{"compound": "Cs2CuF6", "space_group": "Fm-3m", "system": "under uniaxial strain of -1% in the [111] direction", "method": "MACE-MPA-0 (machine-learned potential)", "energy relative to the unstrained cell [meV/atom]": 0.136, "uniaxial stress, positive in tension [GPa]": -0.198}
{"compound": "Li2GaAlO4", "space_group": "C2/m", "system": "(001)-plane biaxial strain: +1%", "method": "DFT (PBE)", "theoretical smallest direct gap [eV]": 4.740}
{"compound": "Ba2YCu3O8", "space_group": "P4/mmm", "method": "DFT (r2SCAN)", "lattice constant a [Å]": 3.886, "lattice constant c [Å]": 11.43, "density [g/cm³]": 6.563, "mean distance to the nearest neighbour [Å]": 2.106, "shortest distance from Cu to its first shell of neighbours [Å]": 1.943, "longest distance from Cu to its first shell of neighbours [Å]": 1.999}
{"compound": "FeCu", "space_group": "I4_1/amd", "method": "DFT (PBEsol)", "net magnetic moment [μB per atom]": 1.2, "experiment": "FeCu (alloy, Fm-3m): saturation moment per atom 1.162 μB (0 K, saturation magnetization)"}
{"compound": "WP", "space_group": "Fm-3m", "system": "at 2.5 GPa", "method": "DFT (PBEsol)", "density [g/cm³]": 12.09, "mean distance to the nearest neighbour [Å]": 2.452, "shortest distance from W to another atom [Å]": 2.452, "experiment": "WP (MnP-type, Pnma) at ambient pressure: density 12.3 g/cm³"}
{"compound": "AsInS2Te", "space_group": "Imm2", "method": "PET-OMat-S (machine-learned potential)", "remark": "without LO-TO splitting", "highest zone-center phonon frequency [cm⁻¹]": 318}
{"compound": "AgCuSn", "space_group": "I4mm", "method": "DFT (PBEsol)", "volume [Å³ per atom]": 17}
{"compound": "CoRuNi2Ge4", "space_group": "Pm", "method": "PET-OMat-S (machine-learned potential)", "volume [Å³ per atom]": 14}
{"compound": "CrMoO6", "system": "sheet, +0.5% biaxial strain in its plane", "method": "DFT (r2SCAN)", "hole mass (harmonic mean over directions) [m_e]": 1.242}
{"compound": "KScRu2O6", "space_group": "P4/mmm", "method": "DFT (PBE)", "theoretical band gap [eV]": 0.0}
{"compound": "NaLiAs2F12", "space_group": "R-3m", "method": "DFT (PBE)", "lattice constant a [Å]": 5.548, "lattice constant c [Å]": 27.95, "density [g/cm³]": 2.726, "mean distance to the nearest neighbour [Å]": 1.823}
{"compound": "GeSnSe4", "space_group": "Imma", "method": "DFT (PBEsol)", "volume [Å³ per atom]": 25}
{"compound": "Ba2YCo4O8", "space_group": "Cmmm", "method": "DFT (PBE)", "formation energy [eV per atom]": -1.8}
{"compound": "Ti2Nb3Mo3", "space_group": "Pmm2", "system": "(010)-plane biaxial strain: +2.4%", "method": "DFT (r2SCAN)", "longest distance from Nb to its first shell of neighbours [Å]": 3.455, "strain normal to the (010) plane [%]": -3.127}
{"compound": "WMoSe2Te2", "space_group": "P3m1", "method": "DFT (PBE)", "remark": "doubtful: it includes the strain energy of another functional's geometry", "formation energy [eV per atom]": -0.3}
{"compound": "PtNi3GeSi3", "space_group": "Pm", "system": "(001)-plane biaxial strain: +1.2%", "method": "DFT (PBE)", "density of states within about 0.2 eV of the Fermi level [states/eV per atom]": 0.298, "energy relative to the unstrained cell [meV/atom]": 2.870, "mean in-plane stress, positive in tension [GPa]": 2.827}
{"compound": "M-type LuTaO4", "space_group": "C2/c", "method": "DFT (PBEsol)", "remark": "doubtful", "lattice constant b [Å]": 10.78, "mean distance from the Lu site to its 8 nearest neighbours [Å]": 2.309}
{"compound": "ZnSe", "system": "(001)-plane biaxial strain: +0.5%", "method": "PBEsol0", "theoretical band gap [eV]": 2.5, "experiment": "unstrained ZnSe (zincblende, F-43m): band gap 2.82 eV (direct)"}
{"compound": "GeSiCSn", "space_group": "Pmn2_1", "method": "DFT (PBEsol)", "volume [Å³ per atom]": 17}
{"compound": "CuAu-I ordered GaInAs2", "system": "at 1.5 GPa", "method": "DFT (LDA)", "volume [Å³ per atom]": 24}
{"compound": "rutile SnO2", "space_group": "P4_2/mnm", "method": "HSE06@PBE", "theoretical smallest direct gap [eV]": 2.337, "experiment": "band gap 3.6 eV (bulk)"}
{"compound": "kappa-AlCo3C", "method": "DFT (PBEsol)", "bulk modulus [GPa]": 257}
{"compound": "Hf3SiO8", "space_group": "Cmmm", "method": "DFT (PBEsol)", "remark": "without LO-TO splitting", "highest zone-center phonon frequency [cm⁻¹]": 830}
{"compound": "MoReS4", "space_group": "Pm", "system": "-0.5% uniaxial strain along [100]", "method": "r2SCAN+D3(BJ)", "density of states within about 0.2 eV of the Fermi level [states/eV per atom]": 0.498, "energy relative to the unstrained cell [meV/atom]": 0.211, "uniaxial stress, positive in tension [GPa]": -0.706}